compound & symmetry & system & expt. & method & remark & result \\
\hline
SrSn$_{3}$S$_{4}$ & Pm & - & - & r²SCAN+rVV10 & - & mean onsite force constant of the strontium atoms 73 N/m; mean onsite force constant of the tin atoms 86 N/m; mean onsite force constant of the sulfur atoms 84 N/m \\
RhTaO$_{4}$ & I4$_{1}$md & - & - & r²SCAN & - & Rh RMS displacement per axis at 0 K 0.029 Å; Ta RMS displacement per axis at 0 K 0.028 Å; O RMS displacement per axis at 0 K 0.052 Å \\
orthorhombic GaLa$_{3}$OS$_{5}$ & Pnma & - & - & r²SCAN & - & clamped-ion dielectric permittivity ε(∞) 6.41; ionic dielectric constant 12.7; refractive index (RI) 2.53; optical anisotropy Δn 0.036; below-gap reflectance 0.188; electronic polarizability α$_{e}$ 33.8 Å³ per formula unit \\
beta-MgSO$_{4}$ & - & n-type carriers & - & HSE06+SOC & - & thermopower S with 1e+18 carriers/cm³ at 600 K -495 uV/K; thermopower S with 1e+19 carriers/cm³ at 600 K -299 uV/K; thermopower S with 1e+20 carriers/cm³ at 600 K -124 uV/K \\
monoclinic Cu$_{2}$HgSe$_{2}$SnTe$_{2}$ & No. 5 & - & - & r²SCAN+SOC & The undoped crystal's own electrons and holes change the coefficient by 10 μV/K or more up to 10¹⁹ per cm³ at 300 K, up to 10²⁰ at 600 K and up to 10²⁰ at 900 K, and the second set's often at heavier doping and lower temperature too. Those values, of which some even have their sign reversed, hang on the overlap, and on giving electrons and holes the same relaxation time. r2SCAN can close a real gap. HSE06 gives these bands a gap of 0.27 eV & intrinsic carrier conc. (T = 300 K) 9.1e+18 cm^-3; intrinsic carrier conc. (T = 600 K) 2.5e+19 cm^-3; intrinsic carrier conc. (T = 900 K) 5.2e+19 cm^-3 \\
Na$_{2}$Mg(CO$_{3}$)$_{2}$ & R$\bar{3}$ & - & - & r²SCAN & without LO-TO splitting & highest Γ-point phonon frequency 1451 cm^-1 \\
BaSrAuSb & F$\bar{4}$3m & - & - & r²SCAN+SOC & The undoped crystal's own electrons and holes change the coefficient by 10 μV/K or more up to 10¹⁹ per cm³ at 900 K, and the second set's often at heavier doping and lower temperature too. Those values hang on the gap, and on giving electrons and holes the same relaxation time. r2SCAN usually makes a gap too narrow. HSE06 gives these bands a gap of 0.85 eV & σ/τ at zero doping and T = 600 K 0.010 ×10¹⁸ per Ω m s; σ/τ at zero doping and T = 900 K 0.25 ×10¹⁸ per Ω m s \\
CaIr(BO$_{3}$)$_{2}$ & R$\bar{3}$ & at 300 kelvin & - & r²SCAN & - & median v$_{g}$ of heat-carrying phonons along the direction of lowest κ 2.2 km s⁻¹; median lifetime of phonons carrying heat along the worst-conducting direction 22 ps \\
ZrRhP & Pnma & hole-type charge carriers & - & r²SCAN+SOC & The undoped crystal's own electrons and holes change the coefficient by 10 μV/K or more up to 10²¹ per cm³ at 300 K, up to 10²¹ at 600 K and up to 10²¹ at 900 K, and the second set's often at heavier doping and lower temperature too. Those values, of which some even have their sign reversed, hang on the overlap, and on giving electrons and holes the same relaxation time. r2SCAN can close a real gap. HSE06 gives these bands no gap & thermopower S with 1e+18 carriers/cm³ at 900 K -11 uV/K; thermopower S with 1e+19 carriers/cm³ at 900 K -10 uV/K; thermopower S with 1e+20 carriers/cm³ at 900 K -2 uV/K; thermopower S with 1e+21 carriers/cm³ at 900 K 56 uV/K \\
MgCd$_{4}$O$_{5}$ & I4/m & hole-type charge carriers & - & HSE06+SOC & - & thermopower S with 1e+18 carriers/cm³ at 900 K 826 uV/K; thermopower S with 1e+19 carriers/cm³ at 900 K 640 uV/K; thermopower S with 1e+20 carriers/cm³ at 900 K 442 uV/K; thermopower S with 1e+21 carriers/cm³ at 900 K 244 uV/K \\
HgC4N3H5Cl2 & P21/m & electrons & - & HSE06+SOC & - & maximum S²σ/τ at room temperature 4.1 ×10¹⁰ W/(m K² s); maximum S²σ/τ at 600 K 11 ×10¹⁰ W/(m K² s); maximum S²σ/τ at 900 K 16 ×10¹⁰ W/(m K² s) \\
TiS & P$\bar{6}$m2 & at 300 kelvin & - & r²SCAN & - & median mean free path of heat carriers 61 nm; median group speed of heat-conducting phonon modes 4.3 km s⁻¹; median phonon lifetime (heat-carrying modes) 13 ps \\
MnGa2Se4 & I-42m & - & - & r²SCAN and PBEsol+U & signs depend on the cell's orientation & piezoelectric strain coefficient d$_{14}$ -3.0 pC/N; piezoelectric strain coefficient d$_{36}$ -0.5 pC/N \\
Ca2BiO2(AsO4) & Cmc21 & - & - & r²SCAN & - & position of the strongest Raman peak 813 cm^-1; percentage of the total Raman spectral area in the strongest line 18; Raman scattering efficiency of the most intense mode 99 ×10⁻⁹ per cm per sr; sum of the scattering efficiencies of all Raman lines 550 ×10⁻⁹ per cm per sr; average electronic permittivity ε$_{el}$ 3.54 \\
SrSeO$_{3}$ & P2$_{1}$/m & - & - & r²SCAN & has imaginary modes & most imaginary phonon frequency -41 cm^-1; phonon cutoff frequency 823 cm^-1; zone-center wavenumber ν$_{LO}$ of the highest longitudinal mode 823 cm^-1 \\
Na$_{3}$AlP$_{2}$ & Ibam & - & - & r²SCAN & - & strongest IR peak position 320 cm^-1; I$_{IR}$ of the strongest band 860 km/mol; summed IR intensity ΣI_IR 2242 km/mol; max. polar LO freq. 420 cm^-1 \\
AuCrSnSe3 & Cmcm & - & - & r²SCAN & - & vibrational Helmholtz energy A$_{vib}$ at 50 K 24 meV per atom; vibrational Helmholtz energy A$_{vib}$ at 100 K 17 meV per atom; vibrational Helmholtz energy A$_{vib}$ at 200 K -8 meV per atom; vibrational Helmholtz energy A$_{vib}$ at 298 K -44 meV per atom; vibrational Helmholtz energy A$_{vib}$ at 600 K -200 meV per atom; vibrational Helmholtz energy A$_{vib}$ at 1000 K -467 meV per atom \\
CaGaAlSe$_{4}$ & P4/nbm & - & - & r²SCAN+rVV10 & - & vibrational Helmholtz energy A$_{vib}$ at 50 K 31 meV per atom; vibrational Helmholtz energy A$_{vib}$ at 100 K 27 meV per atom; vibrational Helmholtz energy A$_{vib}$ at 200 K 6 meV per atom; vibrational Helmholtz energy A$_{vib}$ at 298 K -25 meV per atom; vibrational Helmholtz energy A$_{vib}$ at 600 K -163 meV per atom; vibrational Helmholtz energy A$_{vib}$ at 1000 K -405 meV per atom \\
KPrSiS$_{4}$ & P2$_{1}$ & - & - & r²SCAN and r²SCAN+rVV10 & - & highest linear electro-optical (Pockels) coefficient 1.97 pm/V; maximum electro-optic figure of merit n³r 18.3 pm/V; highest n³r normalized by the relative permittivity in the field direction 1.50 pm/V \\
ZnAl$_{2}$O$_{4}$ spinel & - & - & - & r²SCAN & - & Fröhlich coupling constant α for electrons 1.45; E$_{b}$ (electron polaron) 138 meV; polaron-renormalized electron effective mass 0.49 m_e; hole polaron coupling constant (Froehlich alpha) 3.55; binding energy of the hole polaron 348 meV; hole effective mass including the polaron correction 5.4 m_e \\
LuIr$_{3}$B$_{2}$ & P6/mmm & hole-type charge carriers & - & r²SCAN+SOC & The undoped crystal's own electrons and holes change the coefficient by 10 μV/K or more up to 10²¹ per cm³ at 300 K, up to 10²¹ at 600 K and up to 10²¹ at 900 K, and the second set's often at heavier doping and lower temperature too. Those values, of which some even have their sign reversed, hang on the overlap, and on giving electrons and holes the same relaxation time. r2SCAN can close a real gap & thermopower S with 1e+18 carriers/cm³ at 900 K -29 uV/K; thermopower S with 1e+19 carriers/cm³ at 900 K -29 uV/K; thermopower S with 1e+20 carriers/cm³ at 900 K -29 uV/K; thermopower S with 1e+21 carriers/cm³ at 900 K -29 uV/K \\
ZnInAlTeSe$_{3}$ & P1 & n-type carriers & - & HSE06+SOC & - & thermopower S with 1e+18 carriers/cm³ at room temperature -280 uV/K; thermopower S with 1e+19 carriers/cm³ at room temperature -111 uV/K; thermopower S with 1e+20 carriers/cm³ at room temperature -40 uV/K \\
MgGaAlTeSe$_{3}$ & P1 & - & - & r²SCAN and r²SCAN+rVV10 & - & max. polar LO freq. 381 cm^-1 \\
PrZnSbO & P4/nmm & - & - & r²SCAN & - & rms vibrational amplitude of oxygen in the c direction at 298 K 0.100 Å; root-mean-square displacement of oxygen perpendicular to the c axis at 298 K 0.083 Å \\
BaBiO(AsO$_{4}$) & P$\bar{1}$ & - & - & r²SCAN & without LO-TO splitting & highest Γ-point phonon frequency 848 cm^-1 \\
Ba2Sr(BO3)2 & R-3m & at 300 K & - & r²SCAN & - & frequency ω at which the normalized cumulative κ$_{L}$ reaches 50% 50 cm^-1; frequency ω at which the normalized cumulative κ$_{L}$ reaches 90% 190 cm^-1 \\
L12 Cu$_{3}$Al & - & - & - & r²SCAN & - & superconducting critical temperature T$_{c}$ at μ* = 0.10 0.00 K; superconducting critical temperature T$_{c}$ at μ* = 0.16 0.00 K \\
La2NiCoO6 & R-3 & at 300 K & - & r²SCAN+U & - & force from third-order IFCs as % of that from second-order IFCs at classical thermal displacements 16; percent of heat-carrying phonon scattering due to four-phonon processes 12; percentage contribution of tunneling to thermal conductivity 13 \\
Zr$_{6}$PtSb$_{2}$ & P$\bar{6}$2m & - & - & PBEsol+SOC & - & superconducting critical temperature T$_{c}$ at μ* = 0.10 0.42 K; superconducting critical temperature T$_{c}$ at μ* = 0.16 0.00 K \\
ZrSiS & P4/nmm & - & highest zone-centre phonon 347 cm⁻¹ (tetragonal PbFCl-type, single crystal, 300 K, Raman spectroscopy) & r²SCAN & without LO-TO splitting & highest Γ-point phonon frequency 345 cm^-1 \\
Mn2(AsO4)(OH) & Pnnm & - & - & r²SCAN+U & - & vibrational Helmholtz energy A$_{vib}$ at 50 K 94 meV per atom; vibrational Helmholtz energy A$_{vib}$ at 100 K 92 meV per atom; vibrational Helmholtz energy A$_{vib}$ at 200 K 82 meV per atom; vibrational Helmholtz energy A$_{vib}$ at 298 K 66 meV per atom; vibrational Helmholtz energy A$_{vib}$ at 600 K -19 meV per atom; vibrational Helmholtz energy A$_{vib}$ at 1000 K -183 meV per atom \\
fergusonite-type NdTaO$_{4}$ & - & - & - & r²SCAN & - & Nd RMS displacement per axis at 0 K 0.031 Å; Ta RMS displacement per axis at 0 K 0.028 Å; O RMS displacement per axis at 0 K 0.055 Å \\